VPd2Ni (P4/mmm)
functional: GGA-PBEsol
elastic stiffness coefficient c13: 168.3 GPa
elastic stiffness coefficient c33: 306.4 GPa
elastic stiffness coefficient c44: 122.6 GPa
isotropic Poisson ratio (VRH): 0.316
speed of sound (longitudinal, polycrystalline): 5.734 km s⁻¹
polycrystalline shear wave velocity: 2.974 km s⁻¹

CaPdZn6 (P4/mmm)
functional: GGA-PBEsol
cell volume per atom: 17.7 Å³/atom

Sc3Hf2ZrRu6 (Immm)
functional: vdW-DF2
cell volume per atom: 17.9 Å³/atom

TiAuAl (P-62m)
functional: MS-PBEl
DOS within ~0.2 eV of E_F: 0.859 states/eV per atom

Rb2AuAgSe2 (C2/m)
functional: optB88-vdW
m_e*: 0.62 m0

LaH2I (R-3m), [11-20]–[1-100] shear strain: +3%
functional: r2SCAN+D3(BJ)
softest optical mode frequency at q = 0 (negative if unstable): 35.37 cm^-1

hafnium monosilicide (Fm-3m)
functional: vdW-DF3-opt2
remark: doubtful: it includes the strain energy of another functional's geometry
formation energy per atom: -0.56 eV per atom
lab value: HfSi (Pnma): formation enthalpy = -142 kJ/mol (298 K)

Mn2AlGe (I4mm)
functional: PBEsol+DMFT
largest local d moment surviving at long times in the paramagnet: 0.414 μB
largest instantaneous d-electron local moment: 2.003 μB
mass enhancement m*/m: 1.545

Li2TlAsI6 (R-3)
functional: r2SCAN+SOC
formation energy per atom: -0.88 eV per atom

Rb2CdF2Cl2 (I4/mmm)
functional: DFT-LDA
direction-averaged hole mass m_h (harmonic mean): 3.901 m0

Ga6N5P (P31m)
functional: PET-MAD-S 1.6+D3(BJ) (machine-learned potential)
remark: without LO-TO splitting
highest phonon wavenumber at q = 0 (without LO–TO splitting): 664 cm^-1

Sr3CaS4 (Cmmm)
functional: GGA-PBEsol
ε(0): 11.9

potassium metaborate (I-42d)
functional: MACE-MPA-0 (machine-learned potential)
softest optical mode frequency at q = 0 (negative if unstable): 52.62 cm^-1

TiZr2S6 (C2/m)
functional: HSE06+D3(BJ)
remark: doubtful
m_e*: 0.60 m0

AuIn2 (I4/mcm)
functional: HSE
softest optical mode frequency at q = 0 (negative if unstable): 38.10 cm^-1

ZrSi2 (Cmcm), at 9 GPa
functional: HSE
cell volume per atom: 15.6 Å³/atom
lab value: ZrSi2 (Cmcm) at ambient pressure: volume = 16.71 Å³/atom (diffraction)